formula, space group, case, functional, remark, result, observed
ordered SrMgAg2Al0.5In1.5, Cm, -, r2SCAN+D4, -, atomic volume 24.0 Å³/atom, -
FeSi-type RuSi, P213, -3% biaxial strain in the (111) plane, DFT (PBEsol), doubtful: the gap is so narrow that the bands may be crossed or inverted, theoretical minimum vertical band gap 0.216 eV, unstrained RuSi (P213): band gap = 0.31 eV (activated resistivity)
Al4La, I4/mmm, -, DFT (r2SCAN), doubtful, Drude plasma frequency for light polarized in the basal plane 5.244 eV; Drude plasma energy ħω_p along the c axis 6.621 eV, -
Pb4MgSe2Te3, R3m, -, PBEsol+U, -, theoretical E_gap 0.41 eV, -
InB3P2As2, P3m1, -, rMS-RPBEl, -, heat of formation -0.13 eV/atom, -
BaV2PdO8, P-3, +2% biaxial strain in the (11-20) plane, vdW-DF2, -, atomic volume 15.7 Å³/atom, -
Cd3PI3, Pm, -, B1WC, -, theoretical minimum vertical band gap 2.293 eV, -
Cd2Hg3S3Se2, Imm2, +2.4% biaxial strain in the (001) plane, DFT (r2SCAN), doubtful: the gap is so narrow that the bands may be crossed or inverted, theoretical E_gap 0.14 eV, -
LuIn2S4, Imma, -, DFT (PBEsol), -, density of states within about 0.4 eV of the Fermi energy 0.344 states/eV per atom; G_Hill 12.78 GPa; Hill-averaged Young's modulus 35.84 GPa; highest Gamma-point phonon wavenumber of the calculated cell 295.1 cm^-1; Poisson's ratio from the Hill-averaged bulk and shear moduli 0.402; v_L (polycrystal) 3.845 km s⁻¹, -
GaFeN8, P-1, -, DFT (PBEsol), -, incompressibility 229 GPa, -
Ca2AuGa, Fm-3m, -, DFT (r2SCAN), -, electrical resistivity at 300 K 13.9 uOhm cm, -
Sr2LuFeO6, Fm-3m, -, LAK, not the ground state, maximum local spin moment 2.755 μB, -
Al4BP5, R3m, -, hybrid DFT (HSE06), -, atomic volume 18.8 Å³/atom, -
ordered MgSe0.25Te0.75, I-42m, +1.6% biaxial strain in the (001) plane, DFT-LDA, -, atomic volume 30.6 Å³/atom, -
TiTa2W, P4/mmm, -, HISS+SOC, -, lowest optical phonon frequency at Γ (imaginary shown as negative) 97.60 cm^-1, -
orthorhombic LaGaO3, Pnma, -, SevenNet-l3i5 (machine-learned potential), -, atomic volume 12.2 Å³/atom, volume = 11.78 Å³/atom (diffraction)
LiSH, Ama2, -, hybrid DFT (HSE06), -, theoretical E_gap 4.67 eV, -
Sr2Ca2SbBiO, I4mm, -2% uniaxial strain along [001], DFT (PBEsol), -, "energy difference ΔE with respect to the unstrained lattice 2.707 meV/atom; uniaxial stress (+ tensile, − compressive) -1.630 GPa", -
ZnTeO4, P2/c, -, DFT (r2SCAN), -, theoretical minimum vertical band gap 1.866 eV, -
LiGaSbH, P3m1, -, SevenNet-l3i5+D3(BJ) (machine-learned potential), -, atomic volume 18.1 Å³/atom, -
Cs2LiAlCl6, Fm-3m, +0.75% biaxial strain in the (111) plane, DFT (PBEsol), -, energy difference ΔE with respect to the unstrained lattice 0.477 meV/atom; mean in-plane stress (negative in compression) 0.403 GPa, -
LaAuF6, Fm-3m, -, DFT (PBEsol), without LO-TO splitting, highest Γ-point phonon frequency 548 cm^-1, -
BaInAl2Ge, Imm2, -, r2SCAN+D3(BJ), doubtful: it includes the strain energy of another functional's geometry, heat of formation -0.33 eV/atom, -
La4N2Te3, C2/c, on the lattice of La4N2Se3, DFT (PBEsol), -, lowest optical phonon frequency at Γ (imaginary shown as negative) 61.82 cm^-1, -